Computed values

Ge2 Te3 (space group P-31m)
functional: r²SCAN+rVV10
formation energy from the elements: 0.0 eV atom⁻¹

B2 Ga2 O7 Sr1 (space group Cmcm)
functional: r2SCAN
formation energy from the elements: -2.6 eV atom⁻¹

elpasolite Cs2KScCl6 (space group Fm-3m)
functional: r²SCAN+rVV10
formation energy from the elements: -2.5 eV atom⁻¹

cadmium orthoborate (space group Pnnm)
functional: r2SCAN
formation energy from the elements: -1.9 eV atom⁻¹

SrBiO2Cl (space group Cmcm)
functional: r2SCAN
formation energy from the elements: -2.2 eV atom⁻¹

calcium nitride (space group C2/m)
functional: r2SCAN
formation energy from the elements: -0.9 eV atom⁻¹
expt.: Ca3N2 (Ia-3): formation enthalpy -439 kJ/mol, or -0.911 eV per atom (by oxide melt drop solution calorimetry)

thenardite (sodium sulphate)
functional: r2SCAN
formation energy from the elements: -2.0 eV atom⁻¹
expt.: formation enthalpy -330.9 kcal/mol (orthorhombic)

double perovskite NaLaMgWO6 (space group C2/m)
functional: r2SCAN
formation energy from the elements: -2.9 eV atom⁻¹

KZn(BH4)3 (space group R3)
functional: r2SCAN
formation energy from the elements: -0.2 eV atom⁻¹

yttrium metaphosphate (space group Cc)
functional: r2SCAN
formation energy from the elements: -2.7 eV atom⁻¹

F4 In1 V1 (space group C2/c)
functional: r²SCAN+U
formation energy from the elements: -2.8 eV atom⁻¹

F6 Mg1 Pb1 (space group R-3)
functional: r2SCAN
formation energy from the elements: -2.8 eV atom⁻¹

Cd1 Ce2 O2 Se2 (space group P42/nmc)
functional: r2SCAN
formation energy from the elements: -2.6 eV atom⁻¹

MgNi6Si6 (space group P6/mmm)
functional: r2SCAN
formation energy from the elements: -0.4 eV atom⁻¹

KFe2Mo2O10H3 (space group C2/m)
functional: r²SCAN+U
formation energy from the elements: -1.7 eV atom⁻¹

Gd3(BO3)S3 (space group P-1)
functional: r2SCAN
formation energy from the elements: -2.8 eV atom⁻¹